Within LDA, beta-indium(II) selenide (-0.8% biaxial strain in the (0001) plane) is found to have a V/N of 28 Å^3/atom. Within r²SCAN, PbGaSnH (lead gallium tin hydride) (space group P3m1, no. 156) is found to have a V/N of 21 Å^3/atom. Within PBEsol, ZnIr (space group Pm-3m) is found to have a V/N of 13 Å^3/atom. Fe6PtPd intermetallic (space group P4/mmm, no. 123) was studied in PBEsol, where its V/N equals 12 Å^3/atom. In2CS (space group P3m1, no. 156) was studied in PBEsol, where its V/N equals 21 Å^3/atom. NbTi3Ge4 (space group Pmmm) was studied in PET-OMAD-S (machine-learned potential), where its V/N equals 16 Å^3/atom. Within GFN1-xTB (tight binding), Ga4PAs2Sb (space group Pm, no. 6) (-2.4% biaxial strain in the (001) plane) is found to have a V/N of 24 Å^3/atom. CdZnTe2 (space group R3m) (+1% biaxial strain in the (0001) plane) was studied in PBE, where its V/N equals 33 Å^3/atom. Within PBEsol, RuCoSi4 (ruthenium cobalt silicide) (space group R-3m, no. 166) (at 4 GPa) is found to have a V/N of 13 Å^3/atom. Heusler Ni2CuSn was studied in PET-OMat-S (machine-learned potential), where its V/N equals 13 Å^3/atom. In experiments on Ni2CuSn (Fm-3m), the volume is 13.05 Å³/atom (diffraction). Within LDA, CoFePt2Ni4 intermetallic (space group Pmmm, no. 47) is found to have a V/N of 11 Å^3/atom. Within rigid-ion Morse (force field), MgZnSi2O6 (space group C2/c, no. 15) is found to have a V/N of 11 Å^3/atom. TaRu intermetallic (space group R-3m, no. 166) was studied in PBEsol, where its V/N equals 16 Å^3/atom. Measurements on TaRu (P4/mmm) find a volume of 15.96 Å³/atom (diffraction). Within PBE, GaAl2As3 (gallium aluminum arsenide) (space group I-4m2, no. 119) (+1% biaxial strain in the (001) plane) is found to have a V/N of 24 Å^3/atom. Within PBEsol, Sc4Ga3N7 (scandium gallium nitride) (space group C2/m, no. 12) is found to have a V/N of 10 Å^3/atom. TiWO5 (titanium tungsten oxide) (space group Pmma, no. 51) was studied in CHGNet 0.3.0 (machine-learned potential), where its V/N equals 12 Å^3/atom.